{"compound": "Ruddlesden-Popper strontium orthotitanate", "space_group": "I4/mmm, #139", "method": "BLYP", "volume per atom [Å³ per atom]": 14.3, "measured": "volume = 13.58 Å³/atom (diffraction)"}
{"compound": "TlSe-type thallium indium diselenide", "method": "revTPSS", "theoretical band-gap energy [eV]": 0.62, "measured": "band gap = 1.1 eV"}
{"compound": "NaCl (sodium chloride)", "system": "geometry optimized with r2SCAN", "method": "AFQMC, under hydrostatic pressure", "remark": "in a supercell of 8 atoms, carried to the infinite crystal by the RPA", "bulk modulus B [GPa]": 29, "measured": "bulk modulus = 24.1 GPa"}
{"compound": "rock-salt silver bromide", "space_group": "Fm-3m, #225", "method": "r2SCAN0", "maximum phonon frequency at Γ with the non-analytical term correction [cm⁻¹]": 131, "zone-centre longitudinal optic mode frequency [cm⁻¹]": 131, "measured": "zone-centre LO phonon = 17 meV (low temperature)"}
{"compound": "ferberite (iron tungstate)", "space_group": "P2/c, #13", "method": "GGA-PBE", "lattice parameter c [Å]": 4.975, "measured": "a = 4.725, b = 5.696, c = 4.95 Å (neutron powder diffraction, on the paper's own axes)"}
{"compound": "HgTe", "space_group": "F-43m", "method": "revTPSS", "unit cell dimension a [Å]": 6.567, "measured": "a = 6.46 Å"}
{"compound": "hexagonal Ni5Pr", "space_group": "P6/mmm, #191", "method": "MS2", "formation energy from the elements [eV atom⁻¹]": -0.20, "measured": "formation enthalpy = -160.6 kJ/mol (CaCu5 type)"}
{"compound": "PdCrO2", "space_group": "R-3m", "method": "vdW-DF2", "bulk modulus B [GPa]": 151}
{"compound": "K2Si2O5", "space_group": "Cc", "method": "DFT-LDA", "volume per atom [Å³ per atom]": 14.6, "measured": "volume = 15.15 Å³/atom (150 K, diffraction)"}
{"compound": "alpha-diantimony tetroxide", "method": "vdW-DF-cx", "unit cell dimension a [Å]": 5.471, "unit-cell edge length b [Å]": 4.842, "lattice parameter c [Å]": 11.821, "measured": "a = 5.434, b = 4.809, c = 11.779 Å (single crystal, single-crystal X-ray diffraction, on the paper's own axes)"}
{"compound": "rock-salt lanthanum monotelluride", "method": "GGA-PBEsol", "formation energy from the elements [eV atom⁻¹]": -1.60, "measured": "formation enthalpy = -279.2 kJ/mol (298 K, Knudsen effusion mass spectrometry)"}
{"compound": "δ-niobium nitride", "method": "revTPSS", "unit cell dimension a [Å]": 4.404, "measured": "a = 4.377 Å (B1)"}
{"compound": "cubic Cd4As2Br3", "space_group": "Pa-3, #205", "method": "HSEsol", "volume per atom [Å³ per atom]": 27.9, "measured": "volume = 27.95 Å³/atom (150 K, diffraction)"}
{"compound": "tetragonal CuFeS2 (copper iron sulfide)", "space_group": "I-42d, #122", "method": "rev-vdW-DF2", "remark": "the same as without the splitting, since it is a metal in rev-vdW-DF2", "maximum phonon frequency at Γ with the non-analytical term correction [cm⁻¹]": 370}
{"compound": "zircon-type holmium phosphate", "method": "r2SCAN, harmonic", "remark": "without LO-TO splitting", "highest Γ-point phonon frequency [cm⁻¹]": 1063, "measured": "highest zone-centre phonon = 1057 cm⁻¹ (Raman)"}
{"compound": "rhombohedral KBO2 (potassium metaborate)", "space_group": "R-3c, #167", "method": "optB86b-vdW", "volume per atom [Å³ per atom]": 14.0, "measured": "volume = 14.37 Å³/atom (diffraction)"}
{"compound": "orthorhombic MoBr3 (molybdenum tribromide)", "space_group": "Pmmn, #59", "method": "GGA-PBE", "formation energy from the elements [eV atom⁻¹]": -0.60, "measured": "MoBr3 (phase not stated): formation enthalpy = -284 kJ/mol, or -0.736 eV/atom (298 K)"}
{"compound": "B2 AgY", "method": "revPBE", "unit cell dimension a [Å]": 3.675, "measured": "a = 3.62 Å (CsCl type, 298 K)"}
{"compound": "LuNiC2", "space_group": "Amm2", "method": "AM05", "unit cell dimension a [Å]": 3.421, "unit-cell edge length b [Å]": 4.456, "lattice parameter c [Å]": 5.877, "measured": "a = 3.451, b = 4.479, c = 5.986 Å (single crystal, 298 K, single-crystal XRD, on the paper's own axes)"}
{"compound": "monoclinic K2SiO3 (potassium metasilicate)", "space_group": "P21/c, #14", "method": "r2SCAN+D3", "formation energy from the elements [eV atom⁻¹]": -2.58, "measured": "K2SiO3 (phase not stated): formation enthalpy = -1548.1 kJ/mol (single crystal, 298.15 K, HF solution calorimetry)"}
{"compound": "SrGeO3", "space_group": "Pm-3m", "method": "r2SCAN0", "volume per atom [Å³ per atom]": 10.7, "measured": "SrGeO3 (C2/c): volume = 15.91 Å³/atom (293 K, diffraction)"}
{"compound": "zinc-blende boron arsenide", "method": "BEEF-vdW", "remark": "without LO-TO splitting", "highest Γ-point phonon frequency [cm⁻¹]": 676, "measured": "highest zone-centre phonon = 698 cm⁻¹ (zinc blende, single crystal, 294 K, Raman spectroscopy)"}
{"compound": "CoCO3", "space_group": "R-3c", "method": "vdW-DF3-opt2", "bulk modulus B [GPa]": 131, "measured": "bulk modulus = 125 GPa (calcite structure, powder, 300 K, high-pressure energy-dispersive XRD)"}
{"compound": "rock-salt lithium chloride", "method": "PBE0", "theoretical band-gap energy [eV]": 8.50, "measured": "optical gap = 8.6 eV (lowest absorption peak)"}
{"compound": "YAu3", "space_group": "Pmmn", "method": "PET-OMATPES (a learned potential that was trained on r2SCAN), at its own relaxed structure and not DFT's", "volume per atom [Å³ per atom]": 19.9}
{"compound": "monoclinic Hg3Se2Br2", "space_group": "C2/m, #12", "method": "vdW-DF2", "formation energy from the elements [eV atom⁻¹]": -0.22}
{"compound": "monoclinic Tl2Te3 (dithallium tritelluride)", "space_group": "Cc, #9", "method": "optB86b-vdW", "volume per atom [Å³ per atom]": 34.7, "measured": "volume = 32.91 Å³/atom (diffraction)"}
{"compound": "tetragonal ZrSiS (zirconium silicon sulfide)", "space_group": "P4/nmm, #129", "method": "revPBE", "effective isotropic shear modulus μ [GPa]": 83.8, "isotropic modulus of elasticity E [GPa]": 204, "aggregate Poisson's ratio": 0.216, "single-crystal elastic constant C11 [GPa]": 247, "single-crystal elastic constant C12 [GPa]": 67.4, "single-crystal elastic constant C13 [GPa]": 73.9}
{"compound": "LiV3O8", "space_group": "P21/m", "method": "PBE+U", "volume per atom [Å³ per atom]": 11.8, "measured": "volume = 11.48 Å³/atom (diffraction)"}
{"compound": "trigonal magnesium antimonide", "method": "rev-vdW-DF2", "formation energy from the elements [eV atom⁻¹]": -0.40, "measured": "formation enthalpy = -68 kcal/mol"}
{"compound": "orthorhombic zinc germanium nitride", "space_group": "Pna21, #33", "method": "r2SCAN+D3", "formation energy from the elements [eV atom⁻¹]": -0.38}
{"compound": "cubic perovskite BTO", "method": "PET-OMATPES (a learned potential that was trained on r2SCAN), at its own relaxed structure and not DFT's", "volume per atom [Å³ per atom]": 12.8, "measured": "volume = 12.86 Å³/atom (diffraction)"}